compound	space group	case	theory	average volume per atom [Å³ per atom]	experimental value
hexagonal La2O3	P-3m1, No. 164	-	MS2	16.2	La2O3 (Ia-3): volume 18.62 Å³/atom (diffraction)
Sc2TaVAl2As2	Pm, No. 6	at 1.5 GPa	MACE-MPA-0 (machine-learned potential)	17.0	-